Calculated properties

r²SCAN gives tetragonal CuGeNi (space group P4/nmm) a computed band gap of 0.00 eV.
HSE06 gives orthorhombic Fe2Pt3Ti (space group Pmmm) a computed band gap of 0.00 eV.
r²SCAN predicts that rhombohedral Ba3O9Tl4 (space group R3) has a computed band gap of 0.41 eV.
HSE06 predicts that orthorhombic InS (space group Immm) has a computed band gap of 2.23 eV. When InS (orthorhombic, Pnnm) is measured, the band gap is 1.9 eV.
r2SCAN+rVV10 gives TlCaBr3 (space group Cmcm) a computed band gap of 4.04 eV.
HSE06 predicts that monoclinic CaMoO5Si (space group C2/c) has a computed band gap of 1.18 eV.
HSE06 gives tetragonal Fr3H5Mg (space group I4/mcm) a computed band gap of 3.13 eV.
r²SCAN predicts that orthorhombic AlGa3Sr4 (space group Pmm2) has a computed band gap of 0.00 eV.
HSE06 predicts that orthorhombic PSi has a computed band gap of 1.87 eV. As measured, PSi (Cmc21) has a band gap of 1.71 eV.
HSE06 predicts that orthorhombic Al4Ca3CoO10 (space group Pca21) has a computed band gap of 3.96 eV.
HSE06 gives monoclinic Br6La2Rb (space group C2/m) a computed band gap of 0.67 eV.
HSE06 gives KLa5V2O13 (space group C2/m) a computed band gap of 4.41 eV.
HSE06 gives tetragonal LiNdOSe (space group P4/nmm) (remark: 4f levels left out) a computed band gap of 3.57 eV.
r2SCAN+U+rVV10 predicts that triclinic Br4FeK2 (space group P-1) has a computed band gap of 2.93 eV.
r²SCAN predicts that tetragonal Pd2Pt9Ru (space group P4/mmm) has a computed band gap of 0.00 eV.
HSE06 predicts that CaNiOTe (space group P21/m) has a computed band gap of 1.34 eV.